Calculated properties

Calculations on paramelaconite (Cu₄O₃) with r2SCAN+D3 yield an a-axis lattice constant of 5.760 Å and a c lattice constant of 9.844 Å. As measured, it has a = 5.84, c = 9.93 Å (paramelaconite, tetragonal).

Calculations on monoclinic TaNi₃ with PBE+D3 yield an a-axis lattice constant of 4.500 Å, a unit-cell edge length b of 5.074 Å, a c lattice constant of 8.562 Å and an interaxial angle β of 100.85 degrees. Experiment gives it a = 4.532, b = 5.125, c = 8.632 Å (quoted cell, on the paper's own axes).

With revTPSS, we obtain for Cr5Si3 (I4/mcm) an a-axis lattice constant of 9.000 Å and a c lattice constant of 4.531 Å. In experiments on Cr5Si3 (I4/mcm), a = 9.17, c = 4.636 Å (tetragonal, X-ray diffraction).

Calculations on Cs₂HfF₆ (P3̄m1) with r2SCAN+rVV10 yield an a-axis lattice constant of 6.320 Å and a c lattice constant of 4.887 Å. Experiment gives it a = 6.39, c = 5 Å (diffraction).

Calculations on wurtzite AlN with vdW-DF-cx yield an a-axis lattice constant of 3.120 Å and a c lattice constant of 4.998 Å. Experimentally, it has a = 3.11, c = 4.975 Å (hcp).

With DFT (r2SCAN), we obtain for CsGdZnTe3 (Cmcm) an a-axis lattice constant of 4.449 Å, a unit-cell edge length b of 17.086 Å and a c lattice constant of 11.807 Å. In experiments on CsGdZnTe3 (Cmcm), a = 4.416, b = 16.715, c = 11.699 Å (153 K, X-ray diffraction, on the paper's own axes).

With HSE06+D3, we obtain for AuCu3-type LaPd₃ an a-axis lattice constant of 4.113 Å. In experiments on LaPd3 (Pm-3m), a = 4.226 Å (295 K).

With DFT (LDA), we obtain for Lu₅Sn₃ (P6₃/mcm) an a-axis lattice constant of 8.546 Å and a c lattice constant of 6.188 Å.